{"compound": "C₅H₇Cl₃O", "space_group": "No. 14", "method": "r2SCAN+rVV10", "average volume per atom [Å3/atom]": 11.8, "experimental value": "volume = 13.03 Å³/atom (190 K, diffraction)"}
{"compound": "BaAu₂Bi₂", "space_group": "No. 11", "method": "r2SCAN+rVV10", "average volume per atom [Å3/atom]": 28.3}
{"compound": "La2Ru", "space_group": "Pnma", "method": "r2SCAN meta-GGA", "average volume per atom [Å3/atom]": 32.0}
{"compound": "FrRaBi", "space_group": "No. 62", "method": "r2SCAN+rVV10", "average volume per atom [Å3/atom]": 52.8}
{"compound": "MgFeRhIr", "space_group": "F-43m", "method": "r2SCAN meta-GGA", "average volume per atom [Å3/atom]": 13.9}
{"compound": "YHf2Zn6", "space_group": "P6/mmm", "method": "r2SCAN meta-GGA", "average volume per atom [Å3/atom]": 17.4}
{"compound": "La₂Y", "space_group": "No. 71", "method": "r2SCAN meta-GGA", "average volume per atom [Å3/atom]": 35.6}
{"compound": "Bi₃Mg₂Nb₃O₁₄", "space_group": "No. 166", "method": "r2SCAN meta-GGA", "average volume per atom [Å3/atom]": 12.8}
{"compound": "Ba3Cu4Al4", "space_group": "I-43m", "method": "r2SCAN meta-GGA", "average volume per atom [Å3/atom]": 23.4}
{"compound": "La₃FeSi₃", "space_group": "No. 12", "method": "r2SCAN meta-GGA", "average volume per atom [Å3/atom]": 23.8}
{"compound": "Y₁₀Au₃As₈O₁₀", "space_group": "No. 79", "method": "r2SCAN meta-GGA", "average volume per atom [Å3/atom]": 18.2}
{"compound": "Ba3GaSn3", "space_group": "C2/m", "method": "r2SCAN meta-GGA", "average volume per atom [Å3/atom]": 35.7}